Task: estimate the DFT-r2SCAN result for titanium iron arsenide (TiFeAs) (space group Pnma).
Answer: computed band gap 0.00 eV

Task: estimate the DFT-PBEsol result for lead zirconium oxide (PbZrO₄) (space group P2/c).
Answer: ΔH_f -2.15 eV per atom

Q: What does DFT-r2SCAN give for strontium scandium fluoride (SrSc₂F₈) (space group C2/m)?
A: The V/N is 11.5 Å³ per atom.

Task: estimate the r2SCAN, at 300 K with vibrations result for Nb4Ni4Si7 (space group I4/mmm).
Answer: equilibrium volume at 300 K (r2SCAN + phonons) 13.20 Å³ per atom

Task: estimate the r2SCAN's bands fitted to HSE06's (with spin-orbit coupling) result for Mg3 S2 Se1 (space group C2/c) (temperature: 900, bands: hse06, carriers: holes, doping: 19).
Answer: HSE06+SOC band gap of the bands used 3.28 eV

Task: estimate the DFT-r2SCAN result for cadmium tin niobium oxide (CdSn₃Nb₂O₉) (space group Cm).
Answer: density 5.70 g/cc, ΔE vs. competing phases 89 meV atom⁻¹ and cohesive energy of the solid 5.29 eV per atom

Q: What does DFT-r2SCAN give for CuPt-ordered GaAlAs₂ (space group R3m)?
A: The computed Kane energy at the minimum direct band gap is 12.16 eV.

Task: estimate the HSEsol result for cesium yttrium mercury selenide (CsYHgSe₃) (space group Cmcm).
Answer: computed band gap 2.31 eV
In experiments on it, the band gap is 2.54 eV (orthorhombic, single crystal, (001) face, measured on (001) crystal face).

Q: What does DFT-r2SCAN give for Ba2SrB18 (space group P4/mmm)?
A: The compression modulus is 151 GPa.

Q: What does DFT-r2SCAN give for yttrium nickel germanide (Y₃NiGe₃) (space group C2/m)?
A: The V/N is 20.6 Å³ per atom.

Q: What does DFT-r2SCAN give for zirconium iron germanide (Zr₂FeGe₂) (space group C2/m)?
A: The ΔH_f is -0.68 eV per atom.

Task: estimate the r2SCAN+rVV10 result for the (101) face of intermetallic ZrRhCu₂ (space group Pmmn).
Answer: WF 3.52 eV

Q: What does Eliashberg theory (on r2SCAN's linear response, with PBEsol's spin-orbit correction) give for Hf2 Sb3 Te1 (space group Cm)?
A: The λ × mean-squared phonon energy from r2SCAN (SOC correction included, if any) is 96 meV² and the Allen-Dynes logarithmic average frequency ω_ln (r2SCAN, any SOC correction included) is 12.2 meV.

Task: estimate the HSE06+D3 result for In2ZrF6 (space group P-3m1).
Answer: V/N 21.0 Å³ per atom

Task: estimate the DFT-r2SCAN result for niobium cobalt boride (NbCoB₂) (space group Pnma).
Answer: density 7.57 g/cc, cohesive energy of the solid 6.51 eV per atom and N(E_F) 0.345 per eV per atom

Task: estimate the DFT-r2SCAN result for intermetallic Zr₅NiSn₃ (space group P6₃/mcm).
Answer: ΔH_f -0.61 eV per atom

Q: What does DFT-r2SCAN give for the (001) face of intermetallic Mn₂Pd₅Zn (space group Cmmm)?
A: The surface formation energy is 1.66 J/m2.

Q: What does DFT-r2SCAN give for the (130) face of zinc titanium nitride (ZnTi₆N₄) (space group Cmcm)?
A: The WF is 3.50 eV.

Task: estimate the DFT-r2SCAN result for Be2 Ge1 P4 Sn1 (space group I-4).
Answer: density 3.70 g/cc, ΔE vs. competing phases 15 meV atom⁻¹ and cohesive energy of the solid 3.84 eV per atom

Q: What does DD-r2SCANH with spin-orbit coupling give for Ge3 Li1 Sb1 Te5 (space group R3m)?
A: The lowest direct band-to-band transition energy minus band gap in DD-r2SCANH is 0.09 eV.

Q: What does DFT-r2SCAN give for intermetallic Cu₃Au₇ (space group P4/mmm)?
A: The V/N is 15.8 Å³ per atom.

Task: estimate the r2SCAN+rVV10 result for nickel rhodium sulfide (Ni₂RhS₄) (space group Imma).
Answer: V/N 15.3 Å³ per atom

Task: estimate the DFT-HSE06 result for scandium tungsten oxide (Sc₆WO₁₂) (space group R-3) (temperature: 300).
Answer: lattice thermal conductivity along the most conductive direction at 300 K from the Boltzmann transport equation with HSE06 6.81 W/m-K, average lattice thermal conductivity without isotope scattering at 300 K from the Boltzmann transport equation using HSE06 5.81 W/m-K, relative contribution of four-phonon processes to the scattering of heat-carrying modes at 300 K, from the Boltzmann transport equation with HSE06 5.0 %, phonon MFP at 50% of cumulative κ_L at 300 K from the HSE06 Boltzmann transport equation 49.5 nm, a-axis lattice thermal conductivity at 300 K (BTE, HSE06) 5.30 W/m-K and phononic thermal conductivity κ_ph parallel to the crystallographic b axis at 300 K from the BTE at the HSE06 level 5.30 W/m-K

Task: estimate the DFT-HSE06 result for Ag2Hg3CdGa2S8 (space group P1).
Answer: computed E_g (direct) 1.48 eV, density 5.78 g/cc and ΔE vs. competing phases 1 meV atom⁻¹

Task: estimate the Boltzmann equation in r2SCAN+U result for Co1 Cu2 O5 Si1 (space group C2/m).
Answer: wave-like tunneling fraction of the lattice thermal conductivity at 300 K from the Boltzmann transport equation with r2SCAN+U 9.69 % and mean phonon Γ/ω at 300 K (r2SCAN+U BTE) 3.43 %

Task: estimate the DFT-r2SCAN result for Cr2F5 (space group C2/c).
Answer: mean free path above which phonons carry half of the heat at 300 K (Boltzmann transport, r²SCAN) 4.2 nm, Γ_4ph/Γ_total of heat-carrying phonons at 300 K (r2SCAN, BTE) 19.3 % and κ_L(isotopically pure)/κ_L(natural) − 1 (r2SCAN, 300 K) 0.13 %

Q: What does DFT-r2SCAN give for MnP-type iron arsenide (space group Pnma)?
A: The compression modulus is 95 GPa.
Experiment gives FeAs (Pnma) a bulk modulus of 113.5 GPa (orthorhombic MnP-type, powder, 300 K, x-ray diffraction in diamond anvil cell).

Task: estimate the an independent-particle absorption spectrum (r2SCAN+rVV10, shifted to HSE06's gap) result for indium aluminum phosphide (In₇AlP₈) (space group F-43m).
Answer: computed absorption onset offset E_onset − E_g 0.03 eV

Q: What does HSE06+D3 give for Cd1 Ga1 S1 Sb1 (space group R3m)?
A: The V/N is 26.1 Å³ per atom.

Task: estimate the DFT-r2SCAN result for intermetallic HfMn₂Ga₅ (space group I4/mmm) (remark: the magnetic order is undecided).
Answer: max. atomic moment 3.24 μ_B, net magnetization 0.58 T, absolute value of the spin polarization at E_F 23 % and energy of the lowest non-ferromagnetic order relative to the ferromagnetic state 2 meV per magnetic atom

Q: What does Boltzmann equation in r2SCAN give for osmium germanide (OsGe) (space group P2₁3)?
A: The fractional contribution of intermode tunnelling to κ_ph at T = 300 K from the phonon Boltzmann equation in r2SCAN is 0.96 %, the κ_L anisotropy (max/min) at 300 K from the r²SCAN phonon BTE is 1.00, the smallest eigenvalue of the κ_L tensor at 300 K (r2SCAN-BTE) is 9.03 W/m-K, the ⟨Γ/ω⟩ (phonon BTE, r2SCAN, 300 K) is 0.70 % and the mean phonon thermal conductivity at 300 K calculated with the r2SCAN functional is 9 W/m-K.

Task: estimate the DFT-r2SCAN result for intermetallic Pr₄Ni₃Ga (space group Pmm2) (remark: 4f moments left out).
Answer: net spin moment 0.00 Bohr magnetons per atom